DFT results

Task: estimate the HSE06 result for Mg₂Cd₃S₃Te₂ [R3m].
Answer: theoretical minimum direct energy gap 1.043 eV

Task: estimate the WC result for Al5As2Sb3 [R3m] (on the lattice of Ga5As2Sb3).
Answer: theoretical minimum direct energy gap 0.486 eV

Task: estimate the DSH result for Mg₂Cd₂HgSeTe₄ [Cm] (-3% biaxial strain parallel to (010), zero out-of-plane strain).
Answer: theoretical minimum direct energy gap 2.097 eV

Experimentally, N2 (Pa-3) has an optical gap of 8.5 eV (film, 6 K, VUV absorption).
Task: estimate the HSE06+D3 result for N [P63/mmc] (at 1.5 GPa).
Answer: theoretical minimum direct energy gap 8.853 eV

In experiments on unstrained LaSF (P4/nmm), the band gap is 2.71 eV (powder, diffuse reflectance).
Task: estimate the HSE06 result for lanthanum fluoride sulfide (LaSF) [P6̄m2] (lattice parameters set to LaSeF values).
Answer: theoretical minimum direct energy gap 2.669 eV

Q: What does HSE06 give for Al₂BP₃ [P3m1]?
A: The theoretical minimum direct energy gap is 2.123 eV.

Task: estimate the HSE06 result for Zn5Se2Te3 [R3m].
Answer: theoretical minimum direct energy gap 1.546 eV

Q: What does HSE06 give for In2AlGaS4 [P1]?
A: The theoretical minimum direct energy gap is 2.049 eV and the hole conductivity effective mass (directional harmonic mean) is 0.399 mₑ.

Q: What does MS-PBEl give for InAlB₂N₄ [Pm] (lattice parameters set to GaAlB₂N₄ values)?
A: The theoretical minimum direct energy gap is 2.911 eV.

Task: estimate the r²SCAN result for In₂Ga₃As₄P [I4̄m2].
Answer: theoretical minimum direct energy gap 0.636 eV

Q: What does HSE06 give for KCaBiI6 [P312] (+0.8% biaxial strain in the (0001) plane)?
A: The theoretical minimum direct energy gap is 3.676 eV.

As measured, Ca3GeO (Imma) has an optical gap of 0.8 eV (from a Tauc plot for a direct gap, at room temperature, by diffuse reflectance, on a pressed powder).
Task: estimate the HSEsol+SOC result for Ca₃GeO [Imma].
Answer: theoretical minimum direct energy gap 0.469 eV

As measured, unstrained MgSe (zinc blende, F-43m) has a band gap of 4.05 eV (300 K).
Task: estimate the HSE06 result for wurtzite magnesium selenide (-1% (0001) biaxial strain).
Answer: theoretical minimum direct energy gap 3.724 eV

Task: estimate the r²SCAN result for ordered GaP₀.₈Sb₀.₂ [I4̄m2].
Answer: theoretical minimum direct energy gap 1.064 eV

Q: What does TPSSh give for AgCuTl₂S₄ [I4̄2m] (+3.6% biaxial strain parallel to (001), zero out-of-plane strain)?
A: The theoretical minimum direct energy gap is 0.221 eV.

Task: estimate the DD-RSH-CAM result for delafossite copper(I) aluminate [R3̄m] (-2% (112̄0) biaxial strain).
Answer: theoretical minimum direct energy gap 5.079 eV